willemite-II silicon nitride [I$\bar{4}$3d, No. 220], under uniaxial strain of -1.5% in the [001] direction
functional: DFT (PBE)
volume: 10 Å³ per atom
expt.: unstrained Si3N4 (P63/m): volume = 10.39 Å³/atom (150 K, diffraction)

anatase titanium dioxide
functional: SCAN
calculated band gap: 2.5 eV
expt.: optical gap = 3.2 eV (the edge, not the first allowed direct transition, at room temperature, by optical absorption)

tetragonal Ti$_4$LaSr$_2$NaO$_{12}$ [P$\bar{4}$2m, No. 111], under biaxial strain of +1.6% in the (001) plane
functional: HSE03
calculated band gap: 3.0 eV

hexagonal nickel(II) telluride
functional: vdW-DF-C09
lowest optical phonon at the zone centre (negative if imaginary): 75.69 cm⁻¹

tetragonal InLiNa$_2$P$_2$ [P$\bar{4}$m2, No. 115]
functional: PET-OMAD-S (machine-learned potential)
shear modulus (Hill average): 24.57 GPa
Young's modulus (Hill average): 60.92 GPa
elastic constant C11: 85.98 GPa
elastic constant C12: 11.01 GPa
elastic constant C13: 20.25 GPa
elastic constant C33: 75.79 GPa

rhombohedral ordered Sc$_{0.5}$In$_{0.5}$N [R$\bar{3}$m, No. 166], under uniaxial strain of +0.75% in the [0001] direction
functional: DFT (PBE)
lattice constant a: 3.278 Å
lattice constant c: 15.87 Å
density: 6.334 g/cm³
mean distance to the nearest neighbour: 2.289 Å
shortest distance from Sc to its first shell of neighbours: 2.267 Å
longest distance from Sc to its first shell of neighbours: 2.267 Å

orthorhombic MnMgF$_4$ [Cmmm, No. 65]
functional: DFT (PBEsol)
shear modulus (Hill average): 36.32 GPa
Young's modulus (Hill average): 97.05 GPa
largest spin moment on one atom: 4.566 μB
Poisson's ratio (Hill average): 0.336
longitudinal speed of sound in a polycrystal: 6.398 km/s
transverse speed of sound in a polycrystal: 3.180 km/s

TiTa [Pm-3m]
functional: DFT (PBE)
remark: doubtful: it includes the strain energy of another functional's geometry
energy relative to the P-6m2 structure: -33.29 meV/atom

hexagonal hafnium silicate (HfSiO$_4$) [P$\bar{6}$m2, No. 187]
functional: DFT (PBEsol)
energy of formation: -3.0 eV per atom
expt.: HfSiO4 (hafnon (zircon structure), I41/amd): formation enthalpy = -2050.6 kJ/mol (298 K, drop solution calorimetry)

hexagonal nickel arsenide (NiAs) [P6$_3$/mmc, No. 194], initial structure: wurtzite
functional: r2SCAN meta-GGA
remark: doubtful: it includes the strain energy of another functional's geometry
energy of formation: 0.0 eV per atom
expt.: formation enthalpy = -72 kJ/mol, or -0.373 eV/atom (hexagonal, 298 K)

TaZr2C2N [P3m1]
functional: PET-OMAD-S (machine-learned potential)
volume: 12 Å³ per atom

trigonal AlIn$_2$N$_2$As [P3m1, No. 156]
functional: PBE+D4
density of states within about 0.2 eV of the Fermi level: 0.225 states/eV per atom

trigonal ordered VW$_{0.5}$Mo$_{0.5}$Te$_4$ [P3m1, No. 156]
functional: DFT (PBE)
calculated band gap: 0.0 eV

rhombohedral FeAuOS [R3m, No. 160], under biaxial strain of +1.2% in the (0001) plane
functional: rev-vdW-DF2
strain normal to the (0001) plane: -1.155 %

TaWSe2Te2 [P-6m2], at 6 GPa
functional: DFT (PBE)
density of states within about 0.2 eV of the Fermi level: 0.495 states/eV per atom

CuPt-ordered In$_{0.5}$Ga$_{0.5}$As [R3m, No. 160], under biaxial strain of -1% in the (0001) plane
functional: DFT (PBE)
lowest optical phonon at the zone centre (negative if imaginary): 48.44 cm⁻¹